DFT results

Task: estimate the PBEsol result for orthorhombic sodium tetrafluoroborate (remark: without LO-TO splitting).
Answer: top zone-centre optical mode 1085 cm^-1

Task: estimate the PBEsol result for HfVGa (Imma) (remark: without LO-TO splitting).
Answer: top zone-centre optical mode 340 cm^-1

Task: estimate the r2SCAN result for rhombohedral C3Lu2N6 (R32, #155) ((10-10)-plane biaxial strain: +2.25%) (remark: without LO-TO splitting).
Answer: top zone-centre optical mode 2065 cm^-1
Experiment gives unstrained C3Lu2N6 (R-3c) a highest zone-centre phonon of 2080 cm⁻¹ (infrared).

Task: estimate the HSE06 result for antiperovskite CuNNi3 (remark: without LO-TO splitting).
Answer: top zone-centre optical mode 405 cm^-1

Task: estimate the PBEsol result for hexagonal CuSnZr (P-6m2, #187) (remark: without LO-TO splitting).
Answer: top zone-centre optical mode 224 cm^-1

Q: What does r2SCAN give for tetragonal Cu2SrTe2 (I4/mmm, #139) (under uniaxial strain of +2.4% in the [100] direction) (remark: without LO-TO splitting)?
A: The top zone-centre optical mode is 141 cm^-1.

Q: What does PBEsol give for orthorhombic ordered BaSn0.5Ge0.5 (Amm2, #38) (remark: without LO-TO splitting)?
A: The top zone-centre optical mode is 165 cm^-1.

Task: estimate the MACE-MPA-0 (machine-learned potential) result for TiCo2Ge (Fm-3m) (remark: without LO-TO splitting).
Answer: top zone-centre optical mode 246 cm^-1

Q: What does PET-MAD-S 1.6 (machine-learned potential) give for Al3Y (Pm-3m) (on the lattice of Mg3Y) (remark: without LO-TO splitting)?
A: The top zone-centre optical mode is 178 cm^-1.

Task: estimate the N12 result for tetragonal Ba2IrNZn (P4/mmm, #123) (under uniaxial strain of -1% in the [110] direction) (remark: without LO-TO splitting).
Answer: top zone-centre optical mode 854 cm^-1

Task: estimate the PBEsol result for tetragonal BCNi4 (P4/mmm, #123) (using the Ag4BC cell parameters) (remark: without LO-TO splitting).
Answer: top zone-centre optical mode 201 cm^-1

Task: estimate the HSE06+D3 result for α-nitrogen (Pa-3, #205) (under an applied pressure of 3 GPa) (remark: without LO-TO splitting).
Answer: top zone-centre optical mode 2572 cm^-1
In experiments on N2 (Pa-3) at ambient pressure, the highest zone-centre phonon is 2328 cm⁻¹ (Raman).

Task: estimate the SOGGA result for tetragonal AlCuMg2Se4 (I-42m, #121) ((100)-plane biaxial strain: -1.5%) (remark: without LO-TO splitting).
Answer: top zone-centre optical mode 353 cm^-1

Q: What does PBEsol give for In2BiSbSe4 (P2/m) (remark: without LO-TO splitting)?
A: The top zone-centre optical mode is 136 cm^-1.

Task: estimate the PBEsol result for K2NiF4-type Ca2SiO4 (I4/mmm) (+2.4% uniaxial strain along [110], other dimensions held) (remark: without LO-TO splitting).
Answer: top zone-centre optical mode 703 cm^-1

Task: estimate the r2SCAN result for rhombohedral N2Zr3 (R-3m, #166) (under uniaxial strain of +1.2% in the [1-100] direction) (remark: without LO-TO splitting).
Answer: top zone-centre optical mode 476 cm^-1